PET-OMat-S+D3(BJ) (machine-learned potential) run on Mo4S7Se (space group P3m1) finished: bulk elastic modulus = 59 GPa
r²SCAN run on (11-20) Ga3P2As surface (space group P3m1), 5.8 Å slab finished: calculated E_g^dir = 0.843 eV
GGA-PBE run on β-Ga2O3 (space group C2/m), (100) surface, 11.9 Å film (remark: doubtful: it includes the strain energy of another functional's geometry) finished: surface energy σ = 0.40 J m-2
GGA-PBEsol run on AlFeCo2 (space group P4/mmm) finished: a = 3.955 Å, lattice constant c = 2.870 Å
GGA-PBE run on AlIn3Sb4 (space group P-43m) finished: density = 5.117 g/cm^3, mean NN distance = 2.777 Å, a = 6.531 Å, mean bond length at the In site for 4-fold coordination = 2.864 Å, mean bond length at the Al site for 4-fold coordination = 2.725 Å
HSE06@PBE run on InGa3AlN5 (space group Cm), neutral Ga vacancy (site 1 of 3), 30-atom cell (remark: doubtful) finished: calculated maximum gap around the Fermi energy = 0.718 eV
r2SCAN+rVV10 run on germanium(II) oxide (space group P4/nmm), V_Ge^{0}, Ge-rich case, periodic cell with 32 atoms (remark: doubtful: the cell's symmetry or starting geometry may have kept it from a lower structure) finished: E_form = 1.30 eV
AM05 run on HgZnS2 (space group P3m1) finished: calculated E_g^dir = 0.653 eV
GGA-PBE run on CoNiSi4 (space group R-3m), (11-20) surface, 3.8 Å film finished: E_vac − E_F = 4.71 eV
PET-OMat-S (machine-learned potential) run on (100) Zr2Si3Ge surface (space group C2), 9.0 Å slab finished: surface energy σ = 1.50 J m-2
r2SCAN+D3(BJ)-ATM run on (100) strontium dichloride surface (space group Pnnm), 16.5 Å slab finished: conduction band minimum below the vacuum level = 2.01 eV
HSE06@PBE run on Ta2O5 (space group Cmmm) finished: calculated maximum gap around the Fermi energy = 3.942 eV, calculated energy of the lowest unoccupied state relative to the highest occupied state = 3.942 eV; vs measured: Ta2O5 (phase not stated): band gap = 4.0 eV (n-type)
DFT-LDA run on (110) low-cristobalite gallium orthophosphate surface, 14.5 Å slab finished: conduction band minimum below the vacuum level = 4.59 eV
r²SCAN run on LiSbS2 (space group P2_1/m) finished: atomic volume = 22.0 A^3/atom
DFT-LDA run on CoPt2NiSi4 (space group Pm) finished: mean density of states in a window of roughly ±0.4 eV centred on E_F = 0.308 states/eV per atom
GGA-PBEsol run on ZrSn3Se8, nanosheet finished: IP = 5.96 eV
GGA-PBE run on MgRuN2 (space group R3m) finished: a = 3.270 Å, lattice constant c = 16.15 Å, density = 5.107 g/cm^3, mean NN distance = 1.938 Å, closest atom–atom distance = 1.870 Å
PET-MAD-S 1.6 (machine-learned potential) run on NbMo5 (space group P2/m), (100) surface, 5.5 Å film finished: surface energy σ = 3.16 J m-2
GGA-PBEsol run on Fe2NiAl3 (space group P-3m1) finished: polycrystalline shear modulus in the Voigt-Reuss-Hill approximation = 125.0 GPa, VRH-averaged elastic modulus E = 307.1 GPa, highest zone-center phonon frequency of the computed cell = 377.1 cm-1, direction-averaged Drude plasma frequency = 4.045 eV, Drude ħω_p (ab-plane component) = 4.214 eV, ω_p ∥ c = 3.683 eV
r2SCAN+rVV10 run on alpha-titanium(III) bromide, nanosheet, 1-layer slab finished: conduction band minimum below the vacuum level = 5.00 eV
HSE run on (110) BaSrBiCl surface (space group P4/mmm), 13.2 Å slab finished: IP = 3.58 eV
HSE run on (110) MgZnO2 surface (space group P4/mmm), 4.3 Å slab finished: calculated E_g^dir = 3.971 eV; vs measured: MgZnO2 (alloy, P63mc): band gap = 4.5 eV (film)
PET-OMat-S (machine-learned potential) run on LaCu4Ni (space group Cmmm) finished: ΔE_f = -0.19 eV per atom; vs measured: LaCu4Ni (P6/mmm): formation enthalpy = -93.3 kJ/mol (298 K)
GGA-PBEsol run on Ga4Al2PAs5 (space group P3m1), Zn_Ga (site 4 of 4), 1/12 substitution finished: a = 3.956 Å, lattice constant c = 19.70 Å, doped-site bond distance d_avg, averaged over the 4 nearest neighbours = 2.426 Å, change in average atomic volume = -0.275 %